C16H12Ag2N8 (P-1): calculated and measured properties

### Volume
| source | value | notes |
|---|---|---|
| measured | 12.02 Å³/atom | 295 K, diffraction |
| r2SCAN+rVV10 | 11.12 Å³/atom | calculated |